crystal & space group & case & measured & theory & remark & result \\
\hline
hexagonal LaPt$_{5}$ & P6/mmm & - & - & DFT-PBEsol & - & formation energy -0.72 eV per atom \\
D023 MnPd$_{3}$ & - & FM state & - & DFT-PBEsol & - & magnetic moment 1.14 μB per atom \\
3C-SiC & F-43m & +3% biaxial strain in the (110) plane & - & GFN1-xTB (tight binding) & - & energy relative to the unstrained cell 28.02 meV/atom; mean in-plane stress, positive in tension 12.72 GPa \\
wurtzite GaAs & - & ε_[0001] = +1.5%, uniaxial & - & DFT-PBEsol & - & mean transverse strain -0.256 % \\
tetragonal KCdSb & P4/nmm & +3% equibiaxial strain in (001) & - & DFT-r2SCAN & doubtful & energy relative to the unstrained cell 6.292 meV/atom \\
orthorhombic MnVO$_{4}$ & Cmcm & ε_[100] = +3%, uniaxial & - & DFT (LDA) & - & theoretical band gap 0.00 eV \\
tetragonal BiF$_{5}$ & I4/m & - & volume = 15.26 Å³/atom (diffraction) & CHGNet 0.3.0+D3(BJ) (machine-learned potential) & - & volume 15.8 Å³ per atom \\
orthorhombic ordered W$_{0.75}$Mo$_{0.25}$S$_{2}$ & Imm2 & +1% equibiaxial strain in (010) & - & GFN1-xTB (tight binding) & - & electron effective mass 0.74 electron masses \\
orthorhombic C$_{3}$Si$_{5}$ & Cmm2 & - & - & SCAN & - & formation energy 0.50 eV per atom \\
WHfS4 & P-6m2 & - & - & r2SCAN+D3(BJ) & - & density of states within about 0.2 eV of the Fermi level 0.201 states/eV per atom \\
hcp Fe & - & ε_[11$\bar{2}$0] = -3%, uniaxial & - & EAM (force field) & - & energy relative to the unstrained cell 1.235 meV/atom; uniaxial stress, positive in tension -1.637 GPa \\
cubic AlSbO$_{3}$ & Pm$\bar{3}$m & - & - & MACE-MPA-0 (machine-learned potential) & - & bulk modulus 188 GPa \\